DFT results

## SrAg₂InS₄ (No. 121)
r2SCAN results
unscreened free-carrier plasma energy ħω_p: 2.52 eV
lowest principal unscreened plasma frequency: 0.52 eV
first (lowest) plasmon energy: 1.14 eV
threshold photon energy ħω_ib for interband absorption: 0.57 eV
transparency bandwidth above the plasmon resonance: 0.00 eV
fraction of incident sunlight absorbed by an opaque specimen: 76 %

## La₂Co₂Ga₂C (No. 12)
r2SCAN results
n(La 5d) per atom summed over filled states: 2.1
DOS-weighted average of E − EF over occupied La 5d states: -2.53 eV
n(La 4f) per atom summed over filled states: 0.2
DOS-weighted average of E − EF over occupied La 4f states: -1.92 eV
n(Co 3d) per atom summed over filled states: 7.8
DOS-weighted average of E − EF over occupied Co 3d states: -2.24 eV

## V₃O₄F₂ (No. 2)
r2SCAN+U results
elastic stiffness constant C24: -38.3 GPa
elastic stiffness constant C25: -9.2 GPa
elastic stiffness constant C26: -11.0 GPa
elastic stiffness constant C34: 7.0 GPa
elastic stiffness constant C35: -4.8 GPa
elastic stiffness constant C36: 23.7 GPa

## Hg2SiF8 (C2/m)
r2SCAN results
nearest-neighbour Si–F distance: 1.69 Å
nearest-neighbour Hg–F distance: 2.27 Å

## TlCo₂O₄ (No. 10)
r2SCAN+U results
average electron effective mass: 1.20 m_e

## Rh₁₃Ir₃ (No. 38)
r2SCAN results
Rh 4d contribution to N(EF) in states per eV per Rh atom: 1.42
Ir 5d contribution to N(EF) in states per eV per Ir atom: 1.04

## α-MnTe (No. 194)
r2SCAN+rVV10 results
nearest-neighbour Mn–Te distance: 2.89 Å

## C₉H₇ClN₂O₂ (No. 2)
r2SCAN+rVV10 results
cell volume per atom: 10.6 Å³ per atom
experiment: volume = 11.33 Å³/atom (295 K, diffraction)

## CoHf6Br15 (Im-3m)
r2SCAN+rVV10 shifted to the HSE06 gap results
α_direct at λ = 589 nm: 5.6 per μm
η_max of an ideal 0.5 μm thick solar cell (direct transitions only): 22.7 %

## Cu₂Au₅Ga (No. 139)
r2SCAN results
unscreened free-carrier plasma energy ħω_p: 6.89 eV
lowest principal unscreened plasma frequency: 6.72 eV
plasmonic FOM (−Re ε/Im ε) at 633 nm: 1.1
fraction of incident sunlight absorbed by an opaque specimen: 24 %
light transmittance τv of a 10 nm layer: 34 %
width of the hyperbolic frequency range: 0.00 eV

## spessartine (Mn₃Al₂Si₃O₁₂)
HSE06 results
computed smallest valence-to-conduction band separation at the same k-point: 5.44 eV

## ZrPd₉Te₂ (No. 123)
r2SCAN results
product of resistivity and electron mean free path along the least favourable axis: 32.7 ×10⁻¹⁶ Ω m²

## ZnGeF₆ (No. 225)
r2SCAN results
n(F 2p) per atom summed over filled states: 5.7
occupied F 2p band centre relative to the VBM: -2.00 eV

## BaSr₂Y₆O₁₂ (No. 174)
r2SCAN results
electron density-of-states effective mass: 1.5 m_e
effective DOS Nc (T = 300 K): 4.8e+19 cm⁻³
energy separation to the next conduction band: 1.22 eV
hole mass: 7.4 m_e
hole DOS effective mass: 13 m_e
effective density of states in the valence band at 300 K: 1.1e+21 cm⁻³

## SrSb₂S₄ (No. 9)
r2SCAN+rVV10 results
nearest-neighbour Sb–S distance: 2.46 Å
nearest-neighbour Sr–S distance: 2.99 Å

## Sc₂Co₃ (No. 71)
r2SCAN results
net magnetic moment μ: 0.00 μB/atom